First-principles data

orthorhombic KBa4O5 [Immm, no. 71] by r²SCAN+rVV10 -> density 5.40 g/cm³, energy above competing phases 58 meV/atom, cohesive energy 4.86 eV/atom, states at Fermi level 0.52 per eV per atom
InSb2Te4 [R-3m] by r2SCAN -> lowest plasma frequency of any direction 2.09 eV, highest plasma frequency of any direction 2.73 eV, plasma frequency along a 2.73 eV, plasma frequency along b 2.73 eV, plasma frequency along c 2.09 eV, root-mean-square Fermi velocity 4.28 10⁵ m/s
MgZn3Se4 [I-42m] by PBEsol, with HSE06's band energies -> acoustic phonons' share of the electrons' resistance, to the nearest 5% 0.00 %, momentum relaxation time of electrons 56 fs, electron mobility from full matrix elements, along the best axis 610 cm²/(V s), size of the Seebeck coefficient with 10¹⁸ electrons per cm³, by that model 220 μV/K, electrons' density-of-states mass on HSE06's bands 0.15 mₑ, electron mobility in the basal plane, where the crystal is tetragonal, trigonal or hexagonal 610 cm²/(V s)
orthorhombic ScHf2Sn [Cmcm, no. 63] by r2SCAN -> formation energy -0.30 eV per atom
orthorhombic YPd7Cu5 [Imm2, no. 44] by r2SCAN -> magnetic moment 0.00 μB per atom
petzite (Ag3AuTe2) by r²SCAN0 -> formation energy -0.21 eV per atom
tetragonal Gd2Mo2O7 [I4_1/a, no. 88] by r²SCAN+U -> magnetisation 1.50 T, lead of parallel spins over the best other order 1 meV per magnetic atom; vs experiment: Gd2Mo2O7 (cubic pyrochlore, Fd-3m): saturation moment per atom = 1.436 μB (powder, 2.5 K, magnetisation)
rhombohedral GaGeO2 [R3m, no. 160] by r2SCAN -> magnetic moment 0.00 μB per atom
Li3Zn2SbO6 [C2/m] by r2SCAN -> density 5.32 g/cm³, energy above competing phases 13 meV/atom, cohesive energy 4.15 eV/atom
La2NiTiO6 [P21/c] by r²SCAN+U -> formation energy -3.25 eV per atom
tetragonal CaAu2O4 [I4_1/a, no. 88] by HSE06 -> volume 13.0 Å³ per atom; vs experiment: volume = 12.86 Å³/atom (diffraction)
hexagonal LaZnTl [P6_3/mmc, no. 194] by Meep, on r²SCAN -> wire-grid extinction ratio at 365 nm 27.8 dB, wire-grid transmittance at 365 nm 65 %